Calculated properties

ordered Ta0.5Nb0.5SeSI2, sheet by DFT-PBEsol (remark: doubtful) → mean electron effective mass 0.95 m_e
mu-Co7Nb6 by DFT-PBEsol → volume 13 Å³/atom
LiCo4PBi2 (P4/mmm, #123) by WC → spin polarisation near the Fermi level -44.88 %, largest spin moment on one atom 0.341 μB
MoTi (Pm-3m, #221) by DFT (r2SCAN) → density of states within about 0.2 eV of the Fermi level 1.724 states/eV per atom, energy relative to the Cmmm structure 61.34 meV/atom
TiTaSiGe (Pmm2, #25) by DFT (r2SCAN) (remark: doubtful: it includes the strain energy of another functional's geometry) → formation energy -0.3 eV/atom
Al2Ba3Si2 (Immm, #71), +3% biaxial strain parallel to (100), zero out-of-plane strain by PET-OMAD-S (machine-learned potential) → energy relative to the unstrained cell 12.52 meV/atom, mean in-plane stress, positive in tension 2.034 GPa
LiOsCa2O6 (Fm-3m), at 3 GPa by DFT-PBEsol → density of states within about 0.2 eV of the Fermi level 0.405 states/eV per atom
hexagonal BaTiO3 (P63/mmc) by SevenNet-0+D3(BJ) (machine-learned potential) → volume 13 Å³/atom; vs observed: volume 13.21 Å³/atom (296 K, diffraction)
Al8Y3La (I-42d, #122) by DFT-PBE → volume 21 Å³/atom
Ge7Si (Pmn21) by r2SCANh → calculated smallest direct gap 0.715 eV
Ge2SiN4 (Pm, #6) by SevenNet-l3i5+D3(BJ) (machine-learned potential) → formation energy -0.5 eV/atom
ZrAl2PbO6 (R32, #155) by HSE06@PBE → calculated smallest direct gap 4.395 eV
Ruddlesden-Popper strontium orthostannate (I4/mmm, #139) by rigid-ion Morse (force field) → volume 15 Å³/atom
karrooite (MgTi2O5) (Cmcm), +2.25% shear strain between [010] and [001] by rigid-ion Morse (force field) → energy relative to the unstrained cell 1.181 meV/atom, shear stress 1.455 GPa
CoCuAl2 (R3m) by MACE-MPA-0 (machine-learned potential) → formation energy 0.0 eV/atom
ordered PtS0.5Se1.5, sheet, in-plane strain: +4.8%, biaxial by DFT (r2SCAN) (remark: doubtful) → ionization energy 6.2 eV